At the DFT (r2SCAN) level, SrTiIrO6 (P312) shows a largest local spin moment inside an integration sphere of 1.14 Bohr magnetons.

According to r2SCAN+U, K2Co3(P2O7)2·2H2O (P21/c) has a largest local spin moment inside an integration sphere of 2.65 Bohr magnetons, a mean spin splitting ⟨ΔEs⟩ of the filled bands (topmost 1 eV) of 0.007 eV, an average spin splitting in the lowest 1 eV of unoccupied states of 0.00 eV and an energy by which the best altermagnetic configuration is favored over the best non-altermagnetic one of 0.0 meV per magnetic atom.

According to DFT (r2SCAN), Sc10As3P3 (P-62m) has a largest local spin moment inside an integration sphere of 0.23 Bohr magnetons, a mean spin splitting ⟨ΔEs⟩ of the filled bands (topmost 1 eV) of 0.002 eV, an average spin splitting in the lowest 1 eV of unoccupied states of 0.003 eV, a largest transport spin polarization of 0.0 % and an energy by which the best altermagnetic configuration is favored over the best non-altermagnetic one of 1.2 meV per magnetic atom.

According to DFT (r2SCAN), orthorhombic V-Cr-Sn compound V12CrSn3 (Pmmm) has a largest local spin moment inside an integration sphere of 1.82 Bohr magnetons.

According to r2SCAN+U+rVV10, monoclinic KMnInBr4 (potassium manganese indium bromide) (P21/m) has a largest local spin moment inside an integration sphere of 4.39 Bohr magnetons.

According to DFT (r2SCAN), cubic Fe-Pd-Bi compound FePd6Bi (Fm-3m) has a largest local spin moment inside an integration sphere of 3.61 Bohr magnetons.

When Sr2Fe3O3S2 (Pbam) is measured, the ordered moment is 3.6 μB (for Fe, 2 K, neutron powder diffraction). According to DFT (r2SCAN), orthorhombic Sr2Fe3O3S2 (Pbam) has a largest local spin moment inside an integration sphere of 3.18 Bohr magnetons and an energy by which the best altermagnetic configuration is favored over the best non-altermagnetic one of -45 meV per magnetic atom.

At the DFT (r2SCAN) level, orthorhombic Sc3Mn2RuGe3 (scandium manganese ruthenium germanide) (Amm2) shows a largest local spin moment inside an integration sphere of 3.58 Bohr magnetons and an energy by which the best altermagnetic configuration is favored over the best non-altermagnetic one of -32 meV per magnetic atom.